monoclinic Cd(C6H6PO2)Cl·H2O (C2/c, no. 15) by r2SCAN+rVV10 => volume per atom 10.7 Å3/atom [expt.: volume 11.03 Å³/atom (diffraction)]
breyite (monocalcium silicate) by r2SCAN, of the electrons alone, at long wavelengths => n_max − n_min 0.030, refractive index (RI) 1.674 [expt.: size of the birefringence 0.014 (wollastonite, at 589 nm, gamma minus alpha), refractive index 1.61 (β, wollastonite)]
MgHgS2 (P-4m2) by r2SCAN+rVV10 => maximum directional lattice thermal conductivity at 300 K from the Boltzmann transport equation with r2SCAN 2.83 W/m-K
monoclinic TlNbCl6 (C2/c, no. 15) by HSE06, with r2SCAN's spin-orbit correction => theoretical energy gap of the photodiode's absorbing layer 3.14 eV
tetragonal AgHg2AlTe4 (I-42m, no. 121) by HSE06 hybrid DFT => theoretical direct band gap 0.97 eV
Th2Cu2Sn (P4/mbm) by r2SCAN meta-GGA => net magnetic moment μ 0.00 μB per atom
tetragonal BaNdAlO4 (I4mm, no. 107) by an optimally tuned hybrid (remark: 4f levels left out) => theoretical band gap 5.01 eV
β-MnS (F-43m) by r2SCAN+rVV10 => heat of formation -1.10 eV/atom [expt.: formation enthalpy -47.6 kcal/mol (β, sphalerite, 298 K)]
HfNi3Ge2 (C2/m) by r2SCAN meta-GGA => r²SCAN fraction of the positive part of CTE(300 K) compensated by modes with γi < 0 3 %, direction-averaged CLTE at 300 K (full QHA with r2SCAN) 11.0 ×10⁻⁶ K⁻¹
Ta6CN (P-31c), (10-12) surface by r2SCAN meta-GGA => vacuum work function 3.66 eV
monoclinic Li4Al3Cr3Sb2O16 (Cm, no. 8) by HSE06, on the structure from r2SCAN+U => optical permittivity ε_opt 3.61
hexagonal HgTi3N2 (P63/mmc, no. 194) by r2SCAN, quasi-harmonic to first order => direction-averaged linear expansion coefficient αL(300 K) computed with the r2SCAN functional 7.98 ×10⁻⁶ K⁻¹, average linear thermal expansion coefficient from 300 to 1000 K calculated with r2SCAN 9.1 ×10⁻⁶ K⁻¹, Grüneisen γ (300 K, r²SCAN) 1.60, constant-volume thermal pressure coefficient at 300 K from the r2SCAN functional 4.25 MPa/K
MgHg2Te3 (Imm2) by HSE06 hybrid DFT => theoretical direct band gap 0.94 eV, theoretical band gap in the presence of spin-orbit coupling 0.66 eV
PtInGe (Cmce) by r2SCAN meta-GGA => B0 127 GPa
SrPd3As2 (C2/m) by r2SCAN meta-GGA => net magnetic moment μ 0.00 μB per atom
monoclinic Zr4Zn2O (C2/m, no. 12) by linear response in r2SCAN => electron-phonon coupling strength 0.81